BaRhCu2 [R-3m]; HSE06; volume: 21.8 Å³/atom
TaRu2Al3 [P4mm]; PBEsol; volume: 14.3 Å³/atom
Li2MgGeSe3S [P1]; HSE06; volume: 23.5 Å³/atom
SnPbSi2CGe3 [Cm]; HSE06; formation energy: 0.39 eV/atom
CuAg3Si2Se6 [P1]; DD-r2SCANH; computed smallest direct gap: 1.909 eV
PdAu2In [P4/mmm]; r2SCAN-L; density of states within about 0.2 eV of the Fermi level: 0.418 states/eV per atom; mean Fermi velocity: 7.231 10⁵ m/s
Pb2BiSbSe5 [Cm]; MS-B86bl; volume: 31.1 Å³/atom
GaAl2BAs4 [Amm2]; PBEsol; formation energy: -0.15 eV/atom
Cu2Ga4As2SeS3 [C2]; PBEsol; transverse speed of sound in a polycrystal: 2.717 km/s; elastic Debye temperature: 331.2 K
BaTe [P6_3/mmc]; r²SCAN; formation energy: -2.04 eV/atom [experiment: BaTe (NaCl type (B1), Fm-3m): formation enthalpy = -266 kJ/mol (298 K)]
SiSe2 [P6_3mc]; HSE06; computed band gap: 0.93 eV [experiment: SiSe2 (phase not stated): band gap = 2.4 eV]
Al8NP7 [P-4m2]; PET-MAD-S 1.6 (machine-learned potential); bulk modulus: 91 GPa
V2In [I4/mmm], -3% biaxial strain in the (001) plane; HSE06; volume: 15.2 Å³/atom
δ′-NbN [P63/mmc], at 5 GPa; mBEEF; volume: 10.3 Å³/atom [experiment: NbN (P63/mmc) at ambient pressure: volume = 10.55 Å³/atom (diffraction)]
ZrPd2P2 [P-3m1]; PBEsol; density of states within about 0.2 eV of the Fermi level: 0.626 states/eV per atom; shear modulus (Hill average): 61.34 GPa; Young's modulus (Hill average): 163.5 GPa; elastic constant C11: 236.4 GPa; elastic constant C12: 114.1 GPa; elastic constant C13: 136.2 GPa
CuAuCdSiTe4 [I-4]; HSE06; hole mass (harmonic mean over directions): 0.187 m_e; energy of mixing from Cu2CdSiTe4 and Au2CdSiTe4 in the I-42m structure: -0.893 meV/atom
In7P2As5 [R3m]; r²SCAN; computed smallest direct gap: 0.288 eV
Th2As2Se [P-3m1]; HSE06; computed smallest direct gap: 0.802 eV
NaAgPtH6 [P312]; M06-SX; computed band gap: 2.81 eV
BaFe2C2 [I4/mmm], -1.5% biaxial strain in the (001) plane; PBEsol; volume: 13.2 Å³/atom
2H β-GaSe, 2 GPa; DSH; computed band gap: 1.84 eV [experiment: GaSe (P63/mmc) at ambient pressure: band gap = 2.0 eV]
ordered MgAuAl0.75Ga0.25 [P-43m]; HSE06; formation energy: -0.40 eV/atom
PdNiSn4 [P4/mmm], 2 GPa; vdW-DF3-opt1; volume: 20.8 Å³/atom
CSi7 [R3m]; r²SCAN; volume: 17.7 Å³/atom
SrMg2Pb2 [I4/mmm]; HSE06; computed band gap: 0.00 eV
Cd5SSe3Te [I4mm]; r2SCAN+SOC; volume: 23.7 Å³/atom
Pd2P [Fm-3m], lattice fixed to that of Cu2P; r²SCAN; density of states within about 0.2 eV of the Fermi level: 0.558 states/eV per atom; mean Fermi velocity: 6.832 10⁵ m/s; Drude plasma energy (mean over directions): 7.574 eV; resistivity times mean free path, ρλ (mean over directions): 6.533 10⁻¹⁶ Ω m²
AuScS2 [R-3m]; WC; volume: 22.1 Å³/atom
α-PbO2-type GeO2 [Pbcn], -0.75% biaxial strain in the (001) plane; PBEsol (remark: without LO-TO splitting); highest zone-center phonon: 798 cm-1 [experiment: unstrained GeO2 (rutile, P42/mnm): highest zone-centre phonon = 870 cm⁻¹ (single crystal, nonpolarized backscattering Raman)]
ordered Sc0.5Al0.5N [R3m], +3% uniaxial deformation along [0001], cell otherwise fixed; GLLB-SC; computed band gap: 5.33 eV
Nb2FePtSn2 [I-42d], (100) in-plane biaxial strain of +1.5%; HSE06 (remark: without LO-TO splitting); highest zone-center phonon: 267 cm-1
Cs2LiAg3F6 [C2]; PBEsol (remark: without LO-TO splitting); highest zone-center phonon: 415 cm-1